Simulation summary

Within vdW-DF3-opt2, PbCd3Te4 in Cm is found to have a volume of 35.3 Å³ per atom.
orthorhombic CsAu2PSe4 in I222 (at 1.5 GPa) was studied in PBEsol, where its volume equals 27.3 Å³ per atom.
Within vdW-DF3-opt2, hexagonal WSTe in P-6m2 is found to have a volume of 21.4 Å³ per atom.
Within rVV10, rhombohedral BaSn2I6 in R-3m is found to have a volume of 44.2 Å³ per atom.
As measured, CaTe (Fm-3m) at ambient pressure has a volume of 31.93 Å³/atom (diffraction). cubic CaTe in Pm-3m (at 1.5 GPa) was studied in PET-OMat-S+D3(BJ) (machine-learned potential), where its volume equals 27.8 Å³ per atom.
Within LDA, monoclinic InAl6Sb3As4 in C2/m (at 8 GPa) is found to have a volume of 18.7 Å³ per atom.
In3Al3NP5 in P3m1 (+1% uniaxial strain along [1-100]) was studied in HSE06, where its volume equals 21.4 Å³ per atom.
D022 NbAl3 was studied in r2SCAN, where its volume equals 15.8 Å³ per atom.
Within r2SCAN, cubic NbIrCoAl in F-43m is found to have a volume of 14.4 Å³ per atom.
tetragonal ordered Sn0.5Ge0.5O2 in I-4m2 (-1.6% biaxial strain in the (001) plane) was studied in PBEsol, where its volume equals 12.0 Å³ per atom.
orthorhombic Zr4Pd4LiAg3 in Imm2 was studied in r2SCAN, where its volume equals 17.8 Å³ per atom.
Within PBEsol, rhombohedral Ba3Ca3Bi2SbH3 in R32 (at 2 GPa) is found to have a volume of 26.5 Å³ per atom.
tetragonal Ta8Cd in I4/mmm was studied in PET-OMat-S (machine-learned potential), where its volume equals 18.5 Å³ per atom.
hexagonal VPtGa in P6_3/mmc was studied in PBEsol (remark: not the ground state; doubtful), where its volume equals 14.1 Å³ per atom.
hexagonal ScPtGa in P-62m was studied in HISS+SOC, where its volume equals 17.1 Å³ per atom.
Measurements on YAu (Pm-3m) find a volume of 22.54 Å³/atom (diffraction). orthorhombic YAu in Cmcm was studied in SCAN+rVV10, where its volume equals 23.2 Å³ per atom.
rhombohedral Ga4BP4Sb in R3m (at 9 GPa) was studied in r²SCAN+SOC, where its volume equals 18.3 Å³ per atom.
Within TM, tetragonal SrRhNiGa2 in I-4m2 is found to have a volume of 18.2 Å³ per atom.
rhombohedral Cd4SSe2Te in R3m (-1% biaxial strain in the (10-10) plane) was studied in r2SCAN, where its volume equals 29.2 Å³ per atom.
In the lab, BaTiO3 (R3m) shows a volume of 12.84 Å³/atom (diffraction). Within PBEsol, rhombohedral BaTiO3 in R3m is found to have a volume of 12.7 Å³ per atom.
CoIrGe2 in Pmn21 (-1% uniaxial strain along [010]) was studied in r2SCAN, where its volume equals 14.5 Å³ per atom.
Within PBEsol, trigonal CsTlZrF6 in P312 is found to have a volume of 23.8 Å³ per atom.
monoclinic YSc3Al4Ge4 in Cm was studied in PBEsol, where its volume equals 18.2 Å³ per atom.
Within HISS, tetragonal Sn3Ge2Si in I-4m2 is found to have a volume of 27.6 Å³ per atom.
Experiment gives BiTaO4 (Pnna) a volume of 13.72 Å³/atom (diffraction). Within AM05, tetragonal BiTaO4 in I4_1/a is found to have a volume of 13.3 Å³ per atom.
monoclinic CsSnFBr2 in P2_1/m (at 6 GPa) was studied in HSE06, where its volume equals 25.9 Å³ per atom.
Within HISS+SOC, orthorhombic Hf3CN2 in Immm is found to have a volume of 11.8 Å³ per atom.
monoclinic Cu2Al2SeS3 in C2 was studied in PBEsol, where its volume equals 18.8 Å³ per atom.
Within r²SCAN+D4, rhombohedral MgBiO3 in R-3 is found to have a volume of 13.4 Å³ per atom.
Ba6SSe3Te2 in C2/m was studied in PET-OMAD-S (machine-learned potential), where its volume equals 36.9 Å³ per atom.
cubic Sr2Ru in Fm-3m was studied in OFR2, where its volume equals 30.8 Å³ per atom.
trigonal Pd9Mg2Cd in P-3m1 was studied in PBEsol, where its volume equals 15.1 Å³ per atom.